Formula, Space group, System, experiment, Theory, Remark, Result
CeCu2Ge2(100) surface, "I4/mmm, #139", 8.2 Å thick, -, DFT-PBEsol, -, magnetic moment per atom 0.15 Bohr magnetons per atom
TiSi3O8, "Immm, #71", "fluorine dopant on an oxygen site (site 2 of 3), site fraction 1/24", -, mBJ, -, calculated largest energy gap near the Fermi level 2.696 eV; calculated HOMO-LUMO energy gap ΔEHL 0.000 eV
diamond cubic Si(001) surface, -, "slab thickness 5.4 Å, H-passivated", -, DFT (LDA), doubtful: it includes the strain energy of another functional's geometry, surface formation energy with respect to the bulk and H2 molecules 0.332 J/m^2
MnP-type PdGe, Pnma, "(010) surface, 7.1 Å film", -, DFT (LDA), -, E_vac − EF 4.78 eV
CdZnSe2, R3m, "(11-20) surface, 8.3 Å film", -, HSE06@PBE, -, CBM depth below vacuum 3.84 eV
Cd2NF(11-20) surface, "R-3m, #166", 6.9 Å thick, "bulk Cd2NF (alloy, Fm-3m): optical gap = 2.48 eV (298 K, UV-vis diffuse reflectance)", PBEsol+D3(BJ), -, calculated energy gap 0.00 eV
Ge3Sb6SeS2Te9, -, 2D form, -, DFT-PBEsol, -, mean nearest-neighbour (NN) spacing 2.884 Å; thickness between the outermost atoms 10.51 Å; a-axis length 7.120 Å; mean Se–neighbor distance (6 nearest neighbors) 2.949 Å; mean S–neighbor distance (6 nearest neighbors) 2.906 Å
orthorhombic CaCl2, "Pnnm, #58", "sulfur dopant on a chlorine site, 12.5% S doping", "undoped CaCl2 (Pnnm): band gap = 10.5 eV (single crystal, XPS and quantum yield)", HSE06@PBE, -, calculated largest energy gap near the Fermi level 3.616 eV; calculated HOMO-LUMO energy gap ΔEHL 2.177 eV; total magnetic moment per cell 1 Bohr magnetons; highest spin moment of any atom 0.439 Bohr magnetons
ZrGeO4, Pmn21, -, -, DFT-PBEsol, -, hole eff. mass (directional harmonic avg.) 3.464 m_e
ordered InSe0.5S0.5, -, "neutral sulfur-on-selenium antisite in a sheet, 36-atom simulation cell", -, DFT-PBEsol, -, thickness between the outermost atoms 5.278 Å; mean outward displacement of first-shell atoms from the defect site -0.021 Å; maximum atomic displacement in the host lattice 0.030 Å
ordered SiAs0.5P0.5, "Cm, #8", -, -, PBE+D3(BJ), -, a-axis length 15.44 Å; b-axis length 3.597 Å; unit cell dimension c 9.217 Å; ρ 3.257 g/cc; mean nearest-neighbour (NN) spacing 2.305 Å; lattice angle β of the conventional cell 104.5 degrees
beta-HgS(110) surface, "F-43m, #216", 12.5 Å thick, -, DFT-PBEsol, -, mean nearest-neighbour (NN) spacing 2.489 Å; distance between the top and bottom atomic planes of the slab 10.75 Å; minimum distance between any two atoms 2.478 Å
Hf4SeS3Te4, -, sheet, -, DFT-HSE06, doubtful, CBM depth below vacuum 4.60 eV
ordered Cs0.25K0.25Rb0.5I0.5Br0.5, "I-4m2, #119", -, -, vdW-DF, -, mixing energy relative to CsRb3I2Br2 and CsK3I2Br2 in the I4/mmm structure 3.421 meV atom⁻¹
zinc-blende GaAs, F-43m, "(110) surface, 10.0 Å film", "electron affinity = 4.07 eV (single crystal, (110) face, photoelectric threshold minus gap)", DFT (LDA), -, CBM depth below vacuum 4.31 eV
Na2MnCoAs2, "P-4m2, #115", "gallium dopant on an arsenic site, site fraction 1/8", -, DFT-PBEsol, -, "near-Fermi-level density of states (DOS, window half-width ≈ 0.4 eV) 0.537 states/eV per atom; spin polarisation of the electronic states near the Fermi level -7.14 %"
ordered Sc0.5Ga0.5N, "Pmmn, #59", -, -, DFT-PBEsol, -, calculated energy gap 1.42 eV
W2CoNi(110) surface, "Pmmm, #47", 4.3 Å thick, -, PET-OMat-S (machine-learned potential), doubtful, surface energy γ 2.38 J/m^2
LiPd2Sb, "Fm-3m, #225", -, -, DFT-r2SCAN, -, calculated energy gap 0.00 eV
Hf3VO8, C222, -, -, DFT-PBEsol, -, atomic volume 13.0 Å³/atom
cuprite (Cu2O), -, "(111)-oriented surface, 5.0 Å thick", "Cu2O (cuprite, Pn-3m): electron affinity = 3.3 eV (approximate)", vdW-DF-C09, -, CBM depth below vacuum 4.55 eV
C49-TiSi2(001) surface, -, 3.6 Å thick, -, DFT-PBEsol, -, surface energy γ 1.94 J/m^2
alpha-Ti, P63/mmc, "(11-20) surface, 5.9 Å film", Ti (P63/mmc): mean surface energy = 1.7 J/m², MEAM (force field), -, surface energy γ 2.55 J/m^2
HfO2, -, "film with its surfaces parallel to the (100) planes, thickness ~8 Å, Se replacing the outermost O atoms", -, HSE06@PBE, -, VBM depth below vacuum 6.09 eV
Li3Ga2(0001) surface, "R-3m, #166", 9.2 Å thick, -, r2SCAN+D3(BJ), -, E_vac − EF 4.29 eV
ordered Mg0.5Cd0.5Cl2, "P2/c, #13", "2D form, 2 ML", -, PBE+D3(BJ), -, energy of cleavage 0.20 J/m^2
tetradymite-type Bi2Te2Se, R-3m, "sheet, 1 layer", -, PBE+D3(BJ), -, formation enthalpy -0.22 eV atom⁻¹
Sb2Te3, -, 2D form, -, PBE+D3, -, formation enthalpy 0.01 eV atom⁻¹
ordered Sn0.25Si0.25Ge0.5(11-20) surface, "P3m1, #156", "slab thickness 4.1 Å, H-passivated", -, optB88-vdW, -, VBM depth below vacuum 5.59 eV
HfZr2N4, "Imma, #74", -, -, revPBE, -, mixing energy relative to Hf3N4 and Zr3N4 in the Fd-3m structure -5.358 meV atom⁻¹
MoTaS2Se2, P3m1, "neutral Mo vacancy, 24-atom cell, from the pure elements", -, WC, doubtful: it includes the strain energy of another functional's geometry, defect formation enthalpy ΔHf 5.41 eV
AgCdIn, "Fmmm, #69", -, -, AM05, doubtful: it includes the strain energy of another functional's geometry, formation enthalpy -0.02 eV atom⁻¹